Computed values

* C49 HfGe2, -2% strain applied along the [001] axis: r2SCAN meta-GGA volume per atom 17.7 Å³ per atom; vs measured: unstrained HfGe2 (Cmcm): volume = 18.03 Å³/atom (diffraction)
* wurtzite GaP, (11-20)-plane biaxial strain: +1.5%: B3LYP computed bandgap energy 2.52 eV; vs measured: GaP (P63mc): band gap = 2.19 eV (nanostructure, film, 10 K, photoluminescence excitation)
* tetragonal LaNbO4 (P4/nbm): HSE06 hybrid DFT volume per atom 13.9 Å³ per atom; vs measured: LaNbO4 (C2/c): volume = 13.95 Å³/atom (diffraction)
* TiBiS2 (P-6m2): TM volume per atom 21.4 Å³ per atom
* tetragonal Y4Ru3Pd (P4/mmm): rMS-RPBEl N(E) within ~0.2 eV of EF 0.530 states/eV per atom
* monoclinic Cu2NiSiO4 (P2/m): evGW0@r²SCAN computed bandgap energy 2.82 eV
* trigonal GaWCN (P3m1), at the lattice parameters of AlWCN: DFT (PBEsol) resistivity–mean free path product in the basal plane 20.15 10⁻¹⁶ Ω m², ρλ product along [001] 22.60 10⁻¹⁶ Ω m²
* trigonal MgPb3Sn2Se6 (P3m1), applied [11-20]–[1-100] shear of +5.4%: r2SCAN meta-GGA (remark: doubtful: the cells may differ in a second way, such as a distortion that only some of them made, so their differences needn't come from the stated change) strain energy 5.796 meV per atom, tangential stress 1.154 GPa